Compound; Symmetry; Case; Method; Remark; Result; measured
cobalt orthotellurate; R3, #146; -; DFT-PBEsol; not the ground state; formation enthalpy -0.80 eV atom⁻¹; -
Na2CoNiO4; P-3m1; +1.6% biaxial strain in the (0001) plane; CHGNet 0.3.0 (machine-learned potential); -; V/N 10.8 Å^3/atom; -
Sc₃BN₄; Cmc2₁, #36; -; DFT-PBE; -; formation enthalpy -1.32 eV atom⁻¹; -
MgCdSSe; R3m; -; DFT-PBEsol; -; "mass density 5.165 g cm⁻³; average nearest-neighbor distance 2.677 Å; lattice parameter a 3.836 Å; c-axis length 18.75 Å; average of the 6 shortest interatomic distances from the Cd site 2.745 Å"; -
HgZnSe2; P3m1; -; PET-OMAD-S (machine-learned potential); -; formation enthalpy -0.41 eV atom⁻¹; -
antifluorite dimagnesium plumbide; -; -1% uniaxial strain parallel to [110]; EAM (force field); without LO-TO splitting; maximum zone-center phonon frequency (no LO-TO splitting) 159 1/cm; -
gallium monoselenide; -; sheet; DFT (LDA); -; ionisation energy 6.04 eV; -
otavite (CdCO3); R-3c; -; DFT-r2SCAN; -; V/N 11.6 Å^3/atom; volume 11.39 Å³/atom (diffraction)